Simulation summary

Ti3W3Ru7 (R3m), biaxial ε_∥ = -2.4%, (0001) plane
functional: PBEsol
volume: 14.4 Å³/atom

rhombohedral Sb (R-3m), +2% biaxial strain in the (0001) plane, other dimensions held
functional: PBE
energy relative to the unstrained cell: 8.474 meV/atom
mean in-plane stress, positive in tension: 2.091 GPa

SnGeSi2O8 (Imm2), +1.5% uniaxial deformation along [010], cell otherwise fixed
functional: optB88-vdW
calculated band gap: 2.11 eV

K3Gd3AlAs4 (P63mc)
functional: PBE+U
largest spin moment on one atom: 7.150 μB

MnMoCS (P-6m2)
functional: MACE-MPA-0 (machine-learned potential)
shear modulus (Hill average): 37.55 GPa
Young's modulus (Hill average): 102.3 GPa
elastic constant C11: 198.3 GPa
elastic constant C12: 77.77 GPa
elastic constant C13: 87.85 GPa
elastic constant C33: 209.0 GPa

CoCuIn2 (P4/mmm)
functional: PBEsol
remark: not the ground state
volume: 15.5 Å³/atom

Nb3Sb (Pm-3n), -3.6% biaxial strain in the (001) plane
functional: AM05
volume: 17.2 Å³/atom
lab value: unstrained Nb3Sb (Pm-3n): volume 18.24 Å³/atom (diffraction)

InB3N4 (Pm)
functional: rev-vdW-DF2
volume: 8.8 Å³/atom

AlBN2 (Amm2), under 4 GPa pressure
functional: rev-vdW-DF2
longest distance from N to its first shell of neighbours: 1.557 Å
change in volume: -8.374 %

HgZn3S2Te2 (P3m1), biaxial ε_∥ = -1.5%, (0001) plane
functional: PBEsol
lattice constant a: 4.032 Å
lattice constant c: 13.87 Å
density: 6.088 g/cm³
mean distance to the nearest neighbour: 2.444 Å
shortest distance from Hg to its first shell of neighbours: 2.488 Å
longest distance from Hg to its first shell of neighbours: 2.747 Å

Ruddlesden–Popper La2Ag2Ti3O10
functional: LDA
electron effective mass: 0.56 m_e

In7AlN8 (Pm), -1% biaxial strain in the (001) plane
functional: GFN1-xTB (tight binding)
energy relative to the unstrained cell: 1.468 meV/atom
mean in-plane stress, positive in tension: -1.424 GPa

SnSiGe8C2 (Cm), +1.6% biaxial strain in the (010) plane
functional: PBEsol
longest distance from Si to its first shell of neighbours: 1.902 Å
strain normal to the (010) plane: -0.894 %

Al2AsPO8 (P222), biaxial ε_∥ = -1.6%, (100) plane
functional: SevenNet-0+D3(BJ) (machine-learned potential)
volume: 13.9 Å³/atom

CuGaCd (Pmmm), biaxial ε_∥ = -0.75%, (001) plane
functional: PBEsol
lattice constant a: 2.753 Å
lattice constant b: 4.090 Å
lattice constant c: 4.633 Å
density: 7.821 g/cm³
mean distance to the nearest neighbour: 2.542 Å
shortest distance from Cu to its first shell of neighbours: 2.465 Å

FeSb (Cmcm), biaxial ε_∥ = -2.4%, (001) plane
functional: LDA
calculated band gap: 0.00 eV

IrNi3Ge2Si2 (Pm), +3% biaxial strain in the (100) plane
functional: PBEsol
volume: 13.6 Å³/atom

RuNiCo2 (P4/mmm), at 6 GPa
functional: PBE
density of states within about 0.2 eV of the Fermi level: 1.583 states/eV per atom
spin polarisation near the Fermi level: -8.42 %
largest spin moment on one atom: 1.735 μB

W2MoReS8 (Pmm2)
functional: PBE+D3(BJ)
density of states within about 0.4 eV of the Fermi level: 0.231 states/eV per atom

BiFeO3 (R3m)
functional: r2SCAN
density of states within about 0.2 eV of the Fermi level: 0.356 states/eV per atom
spin polarisation near the Fermi level: -42.33 %
largest spin moment on one atom: 3.784 μB
lab value: BiFeO3 (R3c): ordered moment 3.75 μB (for Fe)

CeRu4P12 (Im-3)
functional: PBE
remark: doubtful: the gap is so narrow that the bands may be crossed or inverted
calculated band gap: 0.12 eV
lab value: optical gap 0.2 eV (filled skutterudite, optical)

InB5N6 (Cm)
functional: PBEsol
volume: 7.8 Å³/atom

stannite-type Cu2FeSnSe4, +1.5% biaxial strain in (001), no Poisson relaxation
functional: HSE03
largest spin moment on one atom: 3.374 μB

FeCoMnNi (Pmmm), uniaxial strain ε = -1% along [100]
functional: PBEsol
longest distance from Co to its first shell of neighbours: 2.459 Å
mean transverse strain: 0.355 %